{"formula": "WRu3NiSi5", "sg": "P4mm", "xc": "HSE06", "calculated bandgap energy [eV]": 0.00}
{"formula": "Nb2Co2SiGe", "sg": "P-4m2", "case": "-2.4% uniaxial strain along [001]", "xc": "HSE06", "calculated bandgap energy [eV]": 1.54}
{"formula": "PbLi₂GeS₃Se", "sg": "Cmm2", "case": "Cm-ordered, unlike-pair fraction 44%", "xc": "N12-SX", "calculated bandgap energy [eV]": 2.69}
{"formula": "CuSrO₂", "sg": "Cmcm", "case": "uniaxial [001] strain of -3.6%, laterally clamped", "xc": "rMS-RPBEl", "calculated bandgap energy [eV]": 0.00, "observed": "unstrained CuSrO2 (Cmcm): band gap = 1.42 eV (single crystal, 300 K, polarized absorption)"}
{"formula": "Rn", "sg": "Im3̄m", "xc": "BEEF-vdW", "calculated bandgap energy [eV]": 4.97}
{"formula": "ZrS2Br2", "sg": "C2/m", "xc": "HSE06+D3", "calculated bandgap energy [eV]": 2.39}
{"formula": "KHBr2", "sg": "I4/mcm", "xc": "HSE06", "calculated bandgap energy [eV]": 5.55}
{"formula": "Cr3Ge", "sg": "Fm-3m", "case": "+1% biaxial strain in the (111) plane", "xc": "LDA", "calculated bandgap energy [eV]": 0.00, "observed": "unstrained Cr3Ge (A15, Pm-3n): band gap = 0 eV (a metal, no gap)"}
{"formula": "Mg₃Tm", "sg": "Pm3̄m", "xc": "rMS-RPBEl", "calculated bandgap energy [eV]": 0.00}
{"formula": "MoNb₂HfC₄", "sg": "C2/m", "case": "uniaxial [001] strain of +1.5%, laterally clamped", "xc": "PBEsol", "calculated bandgap energy [eV]": 0.00}
{"formula": "AlNiCl₆", "sg": "C2/m", "case": "biaxially strained by +3% in the (100) plane", "xc": "HSEsol", "calculated bandgap energy [eV]": 0.91}
{"formula": "Ga₂CdZnCu₂S₆", "sg": "P1", "case": "biaxially strained by -1.2% in the (001) plane", "xc": "evGW0@PBEsol", "calculated bandgap energy [eV]": 1.35}